Simulation summary

According to GGA-PBEsol, Sc<sub>2</sub>AlN<sub>3</sub> in C2/c has a calculated direct gap E<sub>g</sub>,dir of 1.468 eV.
According to HSE06@PBE, the (110) face of cubic lithium sulphide (8.1 Å film) has a calculated direct gap E<sub>g</sub>,dir of 4.515 eV.
Experimentally, bulk LaAlO3 (perovskite, R-3c) has a band gap of 5.6 eV. According to PBE+D3, the (11-20) face of rhombohedral lanthanum aluminum oxide (5.4 Å film) has a calculated direct gap E<sub>g</sub>,dir of 3.890 eV.
According to r²SCAN+rVV10, the (110) face of ThCl<sub>4</sub> (thorium(IV) chloride) in I4<sub>1</sub>/amd (14.9 Å film) has a calculated direct gap E<sub>g</sub>,dir of 4.098 eV.
Experiment gives bulk BaO (NaCl type, Fm-3m) a smallest direct gap of 3.98 eV (single crystal, 2 K, direct gap at X point). At the AM05 level, the (110) face of rock-salt barium monoxide in Fm-3m (7.8 Å film) (remark: doubtful) shows a calculated direct gap E<sub>g</sub>,dir of 2.720 eV.
According to HSE03, the (010) face of ordered Sc<sub>0.75</sub>Al<sub>0.25</sub>N in C2/m (7.7 Å film) has a calculated direct gap E<sub>g</sub>,dir of 1.452 eV.
At the HSE level, a sheet of Si<sub>3</sub>H (with F for the outermost H) shows a calculated direct gap E<sub>g</sub>,dir of 2.104 eV.
Experimentally, Ga3Te2Se (alloy, C2/m) has a band gap of 1.78 eV (nanostructure, room-temperature photoluminescence). At the PBE0@PBE level, a sheet of Ga<sub>3</sub>Te<sub>2</sub>Se in Cm (2 layers) shows a calculated direct gap E<sub>g</sub>,dir of 2.576 eV.
According to HSE, the (11-20) surface of HgCdSeTe in R3m (9.1 Å film) has a calculated direct gap E<sub>g</sub>,dir of 1.642 eV.
In the lab, bulk In2O3 (Ia-3) shows a band gap of 2.6 eV. According to HSE06@PBE, the (0001) face of corundum-type indium sesquioxide in R-3c (9.8 Å film) has a calculated direct gap E<sub>g</sub>,dir of 2.641 eV.
At the HSE level, the (100) face of B<sub>2</sub>Te<sub>5</sub> in I4/m (7.6 Å film) shows a calculated direct gap E<sub>g</sub>,dir of 1.541 eV.
According to GGA-PBE, MgCd<sub>2</sub>Se<sub>3</sub> in P6<sub>3</sub>mc has a calculated direct gap E<sub>g</sub>,dir of 1.002 eV.
At the GGA-PBEsol level, Sc2TiSiO7 in Cm shows a calculated direct gap E<sub>g</sub>,dir of 4.192 eV.
According to DFT-LDA, In<sub>2</sub>AlPAs<sub>2</sub> in Cm has a calculated direct gap E<sub>g</sub>,dir of 0.256 eV.
According to DFT-LDA, Mg2H2O3 in P-3m1 has a calculated direct gap E<sub>g</sub>,dir of 3.909 eV.
Measurements on bulk SiO2 (P42/mnm) find an optical gap of 8.75 eV (single crystal, 290 K, optical absorption threshold). According to HSE, the (001) face of low cristobalite (silicon dioxide) (5.3 Å film) has a calculated direct gap E<sub>g</sub>,dir of 4.997 eV.